Task: estimate the PET-OMat-S (machine-learned potential) result for orthorhombic Cu$_{2}$HgGeS$_{2}$Te$_{2}$ [Fmm2].
Answer: G$_{H}$ 19.35 GPa, modulus of elasticity (Hill average) 51.63 GPa, isotropic Poisson ratio (VRH) 0.334, aggregate compressional wave velocity V$_{P}$ 3.593 km s⁻¹, S-wave velocity of the polycrystalline material 1.795 km s⁻¹ and Debye temperature Θ$_{D}$ from the average sound velocity 205.4 K

Q: What does vdW-DF3-opt1 give for AlNbO4 [F-43m]?
A: The mean atomic volume is 23.8 Å3/atom.

Experiment gives BiFeO3 (rhombohedrally distorted perovskite, R3c) an ordered moment of 4.11 μB (single crystal, for Fe).
Task: estimate the BEEF-vdW result for rhombohedral BiFeO$_{3}$ [R$\bar{3}$c].
Answer: electronic density of states near the Fermi level (within about 0.4 eV) 0.578 states/eV per atom, spin polarization P close to the Fermi level -53.34 % and maximum spin magnetic moment on a single atom 3.357 μ_B

Q: What does PET-MAD-S 1.6 (machine-learned potential) give for monoclinic SrAsPN$_{4}$ [Cc]?
A: The G$_{H}$ is 63.12 GPa, the modulus of elasticity (Hill average) is 157.4 GPa, the isotropic Poisson ratio (VRH) is 0.247, the aggregate compressional wave velocity V$_{P}$ is 6.503 km s⁻¹, the S-wave velocity of the polycrystalline material is 3.772 km s⁻¹ and the Debye temperature Θ$_{D}$ from the average sound velocity is 525.4 K.

Q: What does LDA give for Mg2ZnBN3 [P63/mmc]?
A: The enthalpy of formation is -1.09 eV atom⁻¹.

Q: What does r2SCAN give for InGa3As4 [R3m]?
A: The lowest optical phonon frequency at Γ (imaginary shown as negative) is 42.67 cm⁻¹.

Q: What does SevenNet-0 (machine-learned potential) give for monoclinic Ti$_{3}$V$_{2}$CrN$_{6}$ [C2/m]?
A: The highest phonon frequency at q = 0 for the cell used in the calculation is 540.4 cm⁻¹ and the mixing energy relative to TiCrN$_{2}$ and TiVN$_{2}$ in the R$\bar{3}$m structure is 7.098 meV per atom.

Q: What does PBEsol give for monoclinic AgAl$_{7}$ [C2/m]?
A: The λ$_{ep}$ is 0.444 and the conduction-electron mean free path at 300 K is 12.78 nm.

Q: What does LDA give for monoclinic InAl$_{2}$P$_{2}$As [Cm] (remark: doubtful)?
A: The CBM effective mass is 0.33 mₑ.

Q: What does HSE06 give for tetragonal Ti$_{2}$SiSn [I$\bar{4}$m2]?
A: The bulk elastic modulus is 135 GPa.

Task: estimate the HSE06 result for monoclinic Cu$_{2}$Ag$_{3}$ [C2/m] (remark: doubtful: it relaxed to a cell whose proportions differ from the given one's by over 8%).
Answer: calculated bandgap 0.00 eV

Q: What does r2SCAN give for monoclinic NaLaSeS [C2/m]?
A: The mean atomic volume is 27.0 Å3/atom.

Q: What does r2SCAN-L give for rhombohedral CdZn$_{4}$S$_{2}$Se$_{3}$ [R3m]?
A: The mean atomic volume is 22.7 Å3/atom.

Q: What does r2SCAN give for AlBr2I [Cmcm]?
A: The mean atomic volume is 32.7 Å3/atom.

Q: What does mBEEF give for trigonal Cd$_{5}$HgS$_{6}$ [P31m] (remark: doubtful: it includes the strain energy of another functional's geometry)?
A: The enthalpy of formation is -0.66 eV atom⁻¹.

Task: estimate the AM05 result for triclinic Ge$_{3}$Se$_{4}$O$_{2}$ [P1] (+2.4% biaxial strain in the (010) plane).
Answer: calculated bandgap 1.20 eV

Q: What does PET-MAD-S 1.6 (machine-learned potential) give for hexagonal NbCuZn [P$\bar{6}$m2]?
A: The lowest optical phonon frequency at Γ (imaginary shown as negative) is 94.54 cm⁻¹.

Q: What does PBEsol give for LaPdSn2Si [I4mm]?
A: The mean atomic volume is 22.4 Å3/atom.

Task: estimate the PBEsol result for tetragonal CsNaMg$_{2}$As$_{2}$ [P4mm] (remark: doubtful).
Answer: ε$_{∞}$ (isotropic average) 7.581 and polarization-averaged long-wavelength refractive index 2.753

Task: estimate the PBEsol+DMFT result for tetragonal VPd$_{2}$Ag [P4/mmm].
Answer: long-time d-shell moment in the paramagnet (maximum over sites) 0.941 μ_B, largest instantaneous d-shell moment m$_{inst}$ 2.165 μ_B and quasiparticle mass enhancement 1.645

Task: estimate the PBEsol+DMFT result for cubic Ba$_{2}$ZrPdO$_{6}$ [Fm$\bar{3}$m].
Answer: long-time d-shell moment in the paramagnet (maximum over sites) 0.029 μ_B and largest instantaneous d-shell moment m$_{inst}$ 1.102 μ_B

Task: estimate the HISS result for hexagonal Zn$_{2}$C [P6$_{3}$/mmc] (on the lattice of Al2C).
Answer: electronic density of states near the Fermi level (within about 0.2 eV) 0.339 states/eV per atom

Experimentally, unstrained SrCl2 (Fm-3m) has a band gap of 7.5 eV.
Q: What does PBEsol give for fluorite-type SrCl$_{2}$ (+1.2% biaxial strain in the (111) plane)?
A: The calculated minimum direct band gap is 5.350 eV.

Q: What does vdW-DF give for tetragonal Sc$_{6}$Ir$_{3}$RuTl$_{2}$ [I4mm] (remark: doubtful: it includes the strain energy of another functional's geometry)?
A: The mixing energy relative to Sc$_{3}$Ru$_{2}$Tl and Sc$_{3}$Ir$_{2}$Tl in the P4/mmm structure is -11.28 meV per atom.

Task: estimate the r2SCAN result for monoclinic Rb$_{2}$WO$_{2}$F$_{4}$ [C2/m].
Answer: Rb-site bond length averaged over the 12 nearest neighbours 3.060 Å

Q: What does vdW-DF-C09 give for InAlAsSb [Pmm2]?
A: The mean atomic volume is 28.8 Å3/atom.

Q: What does CHGNet 0.3.0 (machine-learned potential) give for rock-salt InP [Fm-3m] (-1% biaxial strain in the (110) plane)?
A: The lowest optical phonon frequency at Γ (imaginary shown as negative) is -114.5 cm⁻¹.

Q: What does AM05 give for PtRhCu6 [P4/mmm]?
A: The mean atomic volume is 12.1 Å3/atom.

Q: What does r2SCAN give for rhombohedral GaAlSb$_{2}$ [R3m] (+2.4% biaxial strain in the (0001) plane)?
A: The lattice constant a is 4.462 Å, the lattice parameter c is 21.10 Å, the mass density is 4.660 g cm⁻³, the ⟨d$_{NN}$⟩ is 2.673 Å, the minimum distance from Ga to its nearest neighbors is 2.666 Å and the maximum first-shell bond length around gallium is 2.711 Å.

Q: What does TM give for tetragonal ScNbSn [P4/nmm]?
A: The mean atomic volume is 21.3 Å3/atom.

Q: What does PET-OMAD-S (machine-learned potential) give for PbLaAgSeTe2 [Cmcm] (remark: without LO-TO splitting)?
A: The maximum zone-center phonon frequency (no LO-TO splitting) is 155 cm⁻¹.

Task: estimate the PBEsol result for monoclinic Ag$_{2}$ScPd$_{2}$ [C2/m].
Answer: mass density 9.666 g cm⁻³, ⟨d$_{NN}$⟩ 2.761 Å, lattice constant a 8.747 Å, unit-cell edge length b 4.010 Å, lattice parameter c 6.212 Å and cell angle beta (conventional cell) 131.7 deg